crystal  space group  system  theory  calculated smallest direct gap [eV]  observed
Ge1 O4 Si1  P2$_{1}$/c, #14  (001) surface plane, film thickness 9.4 Å  HSE06@PBE  4.434  -
As1 Ca1 Te3  R$\bar{3}$, #148  -  HSE06@PBE  1.472  -
Hg2 S1 Se1  P3m1, #156  (11$\bar{2}$0) surface plane, film thickness 8.5 Å  revTPSS  0.985  -
lanthanum yttriate  R32, #155  (10$\bar{1}$0) surface plane, film thickness 3.5 Å  WC  3.897  -
Cd1 Hg1 S1 Te1  P3m1, #156  (11$\bar{2}$0) surface plane, film thickness 6.6 Å  HSE06 hybrid DFT  2.156  -
Mg1 Se2 Zn1  R3m, #160  (11$\bar{2}$0) surface plane, film thickness 12.2 Å  HSE06+D3(BJ)-ATM  3.184  -
Ge1 S2 Sb2 Te2  R3m, #160  -  HSE06 hybrid DFT  1.193  -
InGa3N4  Cm  (010) surface, 4.9 Å film  HSE06@PBE  1.983  In0.25Ga0.75N (alloy, wurtzite, P63mc): band gap 2.71 eV (film, spectroscopic ellipsometry)
Ag2 Br1 Cl1  R$\bar{3}$m, #166  (11$\bar{2}$0) surface plane, film thickness 8.1 Å  revPBE  1.244  -
Al1 Ga2 In1 Sb4  R3m, #160  (11$\bar{2}$0) surface plane, film thickness 8.8 Å  DFT (PBEsol)  0.984  -
Bi1 Br2 Cl2 Li1  Cmmm, #65  -  PBEsol+D3(BJ)  2.791  -
cadmium dichloride  R$\bar{3}$m, #166  two-dimensional crystal, 4-layer  HSE06@PBE  4.894  bulk CdCl2 (R-3m): band gap 6.4 eV (single crystal, near-normal-incidence reflectance)
Ga1 In1 Te2  P6$_{3}$mc, #186  -  r²SCAN+D3(BJ)  0.685  -
O6 Sr2 Ti1 Zr1  I4/m, #87  (100) surface plane, film thickness 8.5 Å  DFT (PBE)  2.882  -
Al1 B5 N6  Cm, #8  two-dimensional crystal, 2-layer  HSE06@PBE  4.122  -
As1 P1  C2, #5  two-dimensional crystal, 2-layer  HSEsol  0.792  bulk As1 P1 (alloy, Cmce): band gap 0.23 eV (FTIR absorption)